Calculated properties

| formula | space group | theory | result | expt. |
|---|---|---|---|---|
| CsCl-type CsI | Pm$\bar{3}$m, No. 221 | PET-MAD-S 1.6 (machine-learned potential) | Voigt–Reuss–Hill shear modulus 8.03 GPa; E$_{Hill}$ 19.68 GPa; second-order elastic constant C$_{11}$ 25.04 GPa; second-order elastic constant C$_{12}$ 5.35 GPa; second-order elastic constant C$_{44}$ 7.01 GPa; Hill-averaged Poisson ratio 0.225 | shear modulus = 7.2 GPa, Young's modulus = 18 GPa, C11 = 24.6 GPa (B2, single crystal, 298 K), C12 = 6.61 GPa (CsCl type, single crystal, 298 K), C44 = 6.2 GPa (single crystal, 298 K, adiabatic), Poisson's ratio = 0.255 (298 K, adiabatic, Hill average of single-crystal elastic constants, ultrasonic) |
| CuFe | P-6m2 | SevenNet-0 (machine-learned potential) | Voigt–Reuss–Hill shear modulus 44.73 GPa; E$_{Hill}$ 119.9 GPa; second-order elastic constant C$_{11}$ 230.8 GPa; second-order elastic constant C$_{12}$ 164.3 GPa; second-order elastic constant C$_{13}$ 40.63 GPa; second-order elastic constant C$_{33}$ 204.8 GPa | - |
| Ga$_6$P$_5$As | R3, No. 146 | GFN1-xTB (tight binding) | Voigt–Reuss–Hill shear modulus 37.62 GPa; E$_{Hill}$ 95.06 GPa; second-order elastic constant C$_{11}$ 121.7 GPa; second-order elastic constant C$_{12}$ 45.28 GPa; second-order elastic constant C$_{13}$ 31.63 GPa; second-order elastic constant C$_{33}$ 142.4 GPa | - |
| Ge$_6$Si$_5$C | P3m1, No. 156 | SevenNet-0 (machine-learned potential) | Voigt–Reuss–Hill shear modulus 31.85 GPa; E$_{Hill}$ 83.10 GPa; second-order elastic constant C$_{11}$ 102.2 GPa; second-order elastic constant C$_{12}$ 49.04 GPa; second-order elastic constant C$_{13}$ 49.64 GPa; second-order elastic constant C$_{33}$ 144.3 GPa | - |
| wurtzite InN | P63mc | GGA-PBE | Voigt–Reuss–Hill shear modulus 52.69 GPa; E$_{Hill}$ 137.9 GPa; second-order elastic constant C$_{11}$ 197.6 GPa; second-order elastic constant C$_{12}$ 91.41 GPa; second-order elastic constant C$_{13}$ 75.05 GPa; second-order elastic constant C$_{33}$ 204.8 GPa | C12 = 104 GPa (wurtzite, 300 K); InN (P63mc): C11 = 225 GPa (film, grazing-incidence inelastic x-ray scattering), C13 = 108 GPa (film, grazing-incidence inelastic x-ray scattering), C33 = 265 GPa (film, grazing-incidence inelastic x-ray scattering) |
| InGaAlP$_3$ | Imm2, No. 44 | GFN1-xTB (tight binding) | Voigt–Reuss–Hill shear modulus 33.67 GPa; E$_{Hill}$ 87.39 GPa; Hill-averaged Poisson ratio 0.298; Vickers hardness (empirical model) 5.085 GPa; longitudinal sound velocity v$_l$ (polycrystalline) 5.665 km s⁻¹; polycrystalline shear wave velocity 3.041 km s⁻¹ | - |
| scheelite-type PbWO$_4$ | - | r²SCAN+rVV10 | Voigt–Reuss–Hill shear modulus 27.80 GPa; E$_{Hill}$ 74.80 GPa; second-order elastic constant C$_{11}$ 121.9 GPa; second-order elastic constant C$_{12}$ 78.35 GPa; second-order elastic constant C$_{13}$ 57.48 GPa | - |
| HfSSe | R3m | r²SCAN+rVV10 | Voigt–Reuss–Hill shear modulus 21.87 GPa; E$_{Hill}$ 55.63 GPa; second-order elastic constant C$_{11}$ 149.9 GPa; second-order elastic constant C$_{12}$ 52.83 GPa; second-order elastic constant C$_{13}$ 7.22 GPa | - |
| Al3N2P | P3m1 | MACE-MPA-0 (machine-learned potential) | Voigt–Reuss–Hill shear modulus 65.41 GPa; E$_{Hill}$ 169.9 GPa; second-order elastic constant C$_{11}$ 218.5 GPa; second-order elastic constant C$_{12}$ 86.99 GPa; second-order elastic constant C$_{13}$ 91.64 GPa; second-order elastic constant C$_{33}$ 302.6 GPa | - |
| wurtzite CdS | P63mc | PET-OMat-S (machine-learned potential) | Voigt–Reuss–Hill shear modulus 17.44 GPa; E$_{Hill}$ 47.16 GPa; second-order elastic constant C$_{11}$ 77.25 GPa; second-order elastic constant C$_{12}$ 44.06 GPa; second-order elastic constant C$_{13}$ 37.21 GPa; second-order elastic constant C$_{33}$ 85.88 GPa | shear modulus = 15 GPa (hexagonal, 293 K, polycrystal average from single-crystal data), Young's modulus = 42 GPa, C11 = 84.31 GPa (wurtzite, single crystal, 300 K, adiabatic), C12 = 53.34 GPa, C13 = 51 GPa, C33 = 93.8 GPa (wurtzite, 300 K) |
| Sc$_5$AlN$_6$ | P$\bar{3}$m1, No. 164 | GGA-PBEsol | Voigt–Reuss–Hill shear modulus 159.1 GPa; E$_{Hill}$ 384.1 GPa; second-order elastic constant C$_{11}$ 437.4 GPa; second-order elastic constant C$_{12}$ 117.8 GPa; second-order elastic constant C$_{13}$ 99.11 GPa; second-order elastic constant C$_{33}$ 459.8 GPa | - |
| CaCu3Zn2 | Cmmm | PET-MAD-S 1.6 (machine-learned potential) | Voigt–Reuss–Hill shear modulus 38.51 GPa; E$_{Hill}$ 99.98 GPa; Hill-averaged Poisson ratio 0.298; longitudinal sound velocity v$_l$ (polycrystalline) 4.561 km s⁻¹; polycrystalline shear wave velocity 2.447 km s⁻¹; θ$_D$ from the mean sound velocity 325.9 K | - |